First-principles data

Formula	Symmetry	System	Functional	Remark	Result	measured
Mo₂O₈PbSr	No. 82	uniaxial strain ε = -1.6% along [001]	HSE06	-	volume 14.9 Å³ per atom	-
BiLu₂N	No. 129	-	SevenNet-l3i5 (machine-learned potential)	-	lowest optical phonon at the zone centre (negative if imaginary) 39.01 cm⁻¹	-
AlGaSb₅Tl₃	No. 44	biaxially strained by -0.8% in the (010) plane	r2SCAN	-	volume 33.5 Å³ per atom	-
GeNi₂Ru₃Si₄	No. 38	-	r2SCAN	-	formation energy -0.38 eV per atom	-
neptunium tetrabromide	No. 141	-	HSE06	doubtful	calculated band gap 1.53 eV	-
InLiNbRh	No. 216	-	HSE06	-	bulk modulus 155 GPa	-
Al2SSe2	P-3m1	-	rev-vdW-DF2	-	shear modulus (Hill average) 18.45 GPa; Young's modulus (Hill average) 47.89 GPa; elastic constant C11 124.4 GPa; elastic constant C12 48.28 GPa; elastic constant C13 9.15 GPa	-
Pt3Ge	I4/mcm	at 6 GPa	PBEsol	-	calculated band gap 0.00 eV	-
MnNiPtSn	No. 216	at p = 4 GPa	PBEsol	-	density of states within about 0.2 eV of the Fermi level 0.588 states/eV per atom; mean Fermi velocity 5.018 10⁵ m/s; spin polarisation near the Fermi level -26.18 %; largest spin moment on one atom 3.620 μB	-
MgAgGaTe3	Cm	-	PBEsol	-	formation energy -0.40 eV per atom	-
AlC₆Si₅Ti₁₂	No. 189	-	PET-OMAD-S (machine-learned potential)	without LO-TO splitting	highest zone-center phonon frequency 675 cm⁻¹	-
BaOsF6	R-3	-	r2SCAN-L	-	net magnetic moment 0.25 μB per atom	-
ordered MnIr₂Ga₀.₅Al₀.₅	No. 123	-	PBEsol	without LO-TO splitting	highest zone-center phonon frequency 351 cm⁻¹	-
iridium trioxide	No. 167	-	PBEsol	-	density of states within about 0.4 eV of the Fermi level 0.550 states/eV per atom	-
C₅FeO₅	No. 15	biaxially strained by +2.4% in the (100) plane	r2SCAN+rVV10	-	volume 15.3 Å³ per atom	unstrained C5FeO5 (C2/c): volume 16.01 Å³/atom (diffraction)
C₄H₁₀N₄S₂	No. 2	at p = 4 GPa	r2SCAN+D3(BJ)	doubtful	mean electron effective mass 2.12 electron masses	-
BaMg2Si2O7	C2/c	-	AK13	doubtful	hole mass (harmonic mean over directions) 7.190 m_e	-
ReRu2Sb	I4/mmm	-	SevenNet-0 (machine-learned potential)	-	volume 16.0 Å³ per atom	-
Pd2SnSb	Amm2	-	LDA	doubtful	density of states within about 0.4 eV of the Fermi level 0.357 states/eV per atom	-
Al₂Ga₃InMn₆	No. 8	-	r2SCAN	-	formation energy -0.17 eV per atom	-
ordered Cs₀.₅K₀.₅AuCl₄	No. 5	applied [010]–[001] shear of +4.5%	HSE06	-	calculated band gap 3.32 eV	-
AmO2	Fm-3m	-	r2SCAN	doubtful	density of states within about 0.2 eV of the Fermi level 0.715 states/eV per atom; mean Fermi velocity 2.441 10⁵ m/s; spin polarisation near the Fermi level 100 %	-
InSiZr₆	No. 187	-	PET-OMAD-S (machine-learned potential)	-	volume 20.5 Å³ per atom	-
A15 triniobium aluminide	-	uniaxial strain ε = -0.5% along [001]	PET-MAD-S 1.6 (machine-learned potential)	-	volume 17.5 Å³ per atom	-
Cr6SnP	Pm-3	-	PBEsol	-	volume 12.1 Å³ per atom	-
Ag₃S₄TlZr	No. 215	-	BEEF-vdW	-	elastic constant C44 2.35 GPa; Poisson's ratio (Hill average) 0.413; longitudinal speed of sound in a polycrystal 2.724 km/s; transverse speed of sound in a polycrystal 1.050 km/s; elastic Debye temperature 115.4 K	-
ordered Mg₀.₂₅Cd₀.₂₅Zn₀.₅S	No. 160	-	PBEsol	-	hole mass (harmonic mean over directions) 0.502 m_e	-
MnCo3Ga4	P4/mmm	-	PBEsol+DMFT	-	largest lasting moment of a d shell in the paramagnet 2.377 μB; largest instantaneous moment of a d shell 2.864 μB	-
Sr4Bi2S	I4/mmm	-	TM	-	mean electron effective mass 0.08 electron masses	-
HfO₈Ti₂V	No. 21	-	PBEsol	-	volume 11.8 Å³ per atom	-
CuCoSnS4	Imma	-	r2SCAN	-	bulk modulus 96 GPa	-
LaMnTiSi2	I-4m2	on the lattice of LaMnTiGe2	r2SCAN	doubtful	net magnetic moment 0.46 μB per atom	-